First-principles data

1. AlCo2Si (Fm-3m): r2SCAN atomic volume 10.8 Å³ per atom
2. Cd2O(OH)2 (P-3m1): r2SCAN atomic volume 11.2 Å³ per atom
3. CuTiSb (P6_3/mmc): r2SCAN atomic volume 16.9 Å³ per atom
4. half-Heusler PtScSb: HSE06 atomic volume 21.2 Å³ per atom
5. LaKSiSe4 (P2_1): r2SCAN+rVV10 atomic volume 28.7 Å³ per atom
6. AcLiAsH (P-6m2): HSE06 atomic volume 18.3 Å³ per atom
7. Mg2In (Pnma): r2SCAN atomic volume 22.5 Å³ per atom
8. LuYMg2Hg4 (P4/mmm): r2SCAN atomic volume 22.2 Å³ per atom
9. Pd3Ca2Li (R-3m): PBEsol atomic volume 18.1 Å³ per atom
10. In3Cd (R-3m): r2SCAN atomic volume 25.8 Å³ per atom
11. MnNiTl2O6 (R3): HSE06 atomic volume 11.1 Å³ per atom
12. WSc2O6 (P-31m): r2SCAN atomic volume 11.3 Å³ per atom
13. Sr7Cl2F12 (P-6): r2SCAN atomic volume 16.1 Å³ per atom
14. B1 LiF: PBE0 atomic volume 8.1 Å³ per atom; vs measured: volume = 8.17 Å³/atom (diffraction)
15. Cu2SrLi2As2 (R-3m): PBEsol atomic volume 17.2 Å³ per atom
16. BeC4O4 (I-4): r2SCAN atomic volume 10.6 Å³ per atom
17. BePtIrTc (P4mm): r2SCAN atomic volume 12.7 Å³ per atom
18. CsSnCO3F (P-6m2): r2SCAN atomic volume 17.5 Å³ per atom
19. Cu3LiS8 (R-3): r2SCAN atomic volume 16.4 Å³ per atom
20. Pd2LiNa3H9 (P-3m1): r2SCAN atomic volume 9.4 Å³ per atom
21. Ge3Se2Br2 (P2_1): r2SCAN+rVV10 atomic volume 26.1 Å³ per atom
22. Ge2O3H3F (P31m): r2SCAN atomic volume 12.5 Å³ per atom
23. Zn2BaS3 (Pmn2_1): r2SCAN atomic volume 24.3 Å³ per atom
24. ordered Ta0.25Nb0.75BO4 (P-4m2): r2SCAN atomic volume 8.9 Å³ per atom
25. AlTlNa2S4 (I-4): HSE06 atomic volume 25.3 Å³ per atom
26. calcite-type ScBO3: r2SCAN atomic volume 10.0 Å³ per atom; vs measured: volume = 9.93 Å³/atom (diffraction)
27. Cu2Li3P2 (P-4m2): r2SCAN atomic volume 12.7 Å³ per atom
28. Bi2Pt2RhTe2 (R3m): r2SCAN+rVV10 atomic volume 24.1 Å³ per atom
29. EuNaCl4 (P-1): r2SCAN+rVV10 atomic volume 25.1 Å³ per atom
30. Sc2RuPd (Fm-3m): r2SCAN atomic volume 16.9 Å³ per atom
31. double perovskite AgTlCs2Cl6: r2SCAN+rVV10 atomic volume 29.0 Å³ per atom
32. AlBeAc3S7 (P6_3): r2SCAN atomic volume 24.2 Å³ per atom